First-principles data

ordered HgS$_{0.25}$Se$_{0.25}$Te$_{0.5}$ (space group P3m1) by Stillinger-Weber (force field) → atomic volume 29.9 Å3/atom
InAl$_{5}$N$_{5}$Sb (space group P3m1), -2% biaxial strain in the (0001) plane by MACE-MPA-0 (machine-learned potential) → atomic volume 13.5 Å3/atom
Ni$_{2}$InBi (space group Pmn2$_{1}$) by PET-OMAD-S (machine-learned potential) → atomic volume 17.0 Å3/atom
3C-SiC (space group F-43m), at 2 GPa by GFN1-xTB (tight binding) → atomic volume 11.2 Å3/atom; vs expt.: SiC (F-43m) at ambient pressure: volume 10.35 Å³/atom (diffraction)
RbMnTe$_{2}$ (space group I-4m2), +1.5% biaxial strain in the (001) plane by PET-OMat-S (machine-learned potential) → atomic volume 35.5 Å3/atom
AgLiSb$_{2}$Br$_{12}$ (space group R-3m), at 5 GPa by PET-MAD-S 1.6 (machine-learned potential) → atomic volume 32.7 Å3/atom
AlBNP (space group P-6m2) by PBE+D3 → atomic volume 14.8 Å3/atom
HfMo5CN5 (space group P3m1), -0.75% biaxial strain in the (0001) plane by DFT (PBE) → atomic volume 10.3 Å3/atom
ordered In$_{0.5}$Ga$_{0.25}$Al$_{0.25}$O (space group P-3m1) by MACE-MPA-0 (machine-learned potential) → atomic volume 13.0 Å3/atom
Zr$_{2}$WTiSi$_{4}$ (space group Pm) by SevenNet-l3i5 (machine-learned potential) → atomic volume 16.1 Å3/atom
BN (space group F-43m) by DFT-LDA → atomic volume 5.8 Å3/atom; vs expt.: volume 5.91 Å³/atom (diffraction)
cubic perovskite SrTiO$_{3}$ by PET-OMat-S (machine-learned potential) → atomic volume 12.3 Å3/atom; vs expt.: volume 11.91 Å³/atom (diffraction)